| Crystal | Symmetry | System | measured | Functional | Result |
|---|---|---|---|---|---|
| CuGeAsTe | #160 | - | - | r²SCAN | a-axis lattice constant 4.111 Å; c 20.12 Å; density ρ 5.731 g/cm3; average distance from each atom to its closest neighbor 2.438 Å; mean separation ⟨d⟩ between germanium and its 4 closest neighbors 2.574 Å |
| IrNi4 | #87 | - | - | PBEsol | a-axis lattice constant 5.609 Å; c 3.538 Å; density ρ 12.74 g/cm3; average distance from each atom to its closest neighbor 2.500 Å; mean separation ⟨d⟩ between nickel and its 12 closest neighbors 2.506 Å |
| anti-CdI2-type Ti2O | P-3m1 | - | a = 2.959 Å (anti-CdI2 type, 298 K), density = 5 g/cm³ (hexagonal, X-ray density) | r²SCAN | a-axis lattice constant 2.957 Å; c 4.820 Å; density ρ 5.082 g/cm3; average distance from each atom to its closest neighbor 2.145 Å; mean separation ⟨d⟩ between titanium and its 3 closest neighbors 2.145 Å |
| CrB4 | Pnnm | - | a = 4.747, b = 5.48, c = 2.868 Å (single crystal, single-crystal X-ray diffraction, on the paper's own axes), density = 4.25 g/cm³ (theoretical density) | r²SCAN | a-axis lattice constant 4.711 Å; b-axis length 5.452 Å; c 2.848 Å; density ρ 4.324 g/cm3; average distance from each atom to its closest neighbor 1.788 Å; mean separation ⟨d⟩ between chromium and its 12 closest neighbors 2.169 Å |
| Sc2Al | #194 | - | a = 4.888, c = 6.166 Å (Ni2In type, powder, X-ray diffraction) | r²SCAN | a-axis lattice constant 4.891 Å; c 6.168 Å; density ρ 3.037 g/cm3; average distance from each atom to its closest neighbor 2.911 Å; mean separation ⟨d⟩ between scandium and its 11 closest neighbors 3.140 Å |
| Cs3RbSn4Bi4 | #8 | - | - | r²SCAN | a-axis lattice constant 29.42 Å; b-axis length 4.618 Å; c 7.961 Å; density ρ 5.725 g/cm3; average distance from each atom to its closest neighbor 3.291 Å; conventional unit-cell parameter β 105.7 ° |
| PtSe2 | #166 | - | PtSe2 (P-3m1): density = 9.53 g/cm³ | r2SCAN+rVV10 | a-axis lattice constant 3.697 Å; c 17.30 Å; density ρ 8.590 g/cm3; average distance from each atom to its closest neighbor 2.511 Å; mean separation ⟨d⟩ between platinum and its 6 closest neighbors 2.511 Å |
| Co2HfSi2 | #139 | - | - | r²SCAN | a-axis lattice constant 3.698 Å; c 9.541 Å; density ρ 8.975 g/cm3; average distance from each atom to its closest neighbor 2.346 Å; mean separation ⟨d⟩ between silicon and its 5 closest neighbors 2.238 Å |
| chalcopyrite-type ZnSiP2 | - | - | a = 5.4, c = 10.441 Å (chalcopyrite, 298 K), density = 3.39 g/cm³ (X-ray) | HSE06 | a-axis lattice constant 5.397 Å; c 10.46 Å; density ρ 3.390 g/cm3; average distance from each atom to its closest neighbor 2.283 Å; mean separation ⟨d⟩ between phosphorus and its 4 closest neighbors 2.314 Å |
| PdCu4Au2 | #115 | - | - | r²SCAN | a-axis lattice constant 3.743 Å; c 7.389 Å; density ρ 12.10 g/cm3; average distance from each atom to its closest neighbor 2.568 Å; mean separation ⟨d⟩ between copper and its 8 closest neighbors 2.622 Å |
| NbAu4Ag | #123 | - | - | r²SCAN | a-axis lattice constant 2.938 Å; c 12.15 Å; density ρ 15.66 g/cm3; average distance from each atom to its closest neighbor 2.878 Å; mean separation ⟨d⟩ between niobium and its 12 closest neighbors 2.889 Å |
| SrAuP | #119 | - | - | r²SCAN | a-axis lattice constant 4.319 Å; c 14.98 Å; density ρ 7.500 g/cm3; average distance from each atom to its closest neighbor 2.696 Å; mean separation ⟨d⟩ between strontium and its 12 closest neighbors 3.301 Å |
| MnCu4ZnGa2 | #123 | - | - | PBEsol | a-axis lattice constant 3.795 Å; c 6.954 Å; density ρ 8.519 g/cm3; average distance from each atom to its closest neighbor 2.567 Å; mean separation ⟨d⟩ between gallium and its 12 closest neighbors 2.610 Å |
| SmMnGa | #129 | - | - | PBEsol | a-axis lattice constant 4.131 Å; c 7.104 Å; density ρ 7.535 g/cm3; average distance from each atom to its closest neighbor 2.691 Å; mean separation ⟨d⟩ between samarium and its 9 closest neighbors 3.163 Å |
| PtGeO | #29 | - | - | HSE06 | a-axis lattice constant 5.490 Å; b-axis length 5.534 Å; c 5.451 Å; density ρ 11.38 g/cm3; average distance from each atom to its closest neighbor 1.965 Å; average distance between each Ge atom and its closest neighbour 1.828 Å |
| GaTeSiAs | - | sheet, two layers, turned 180°, Te over Si | - | HSE06+D3 | a-axis lattice constant 3.848 Å; average distance from each atom to its closest neighbor 2.453 Å; vertical distance between the top and bottom atoms 13.06 Å; vertical separation of the two layer centers 8.302 Å |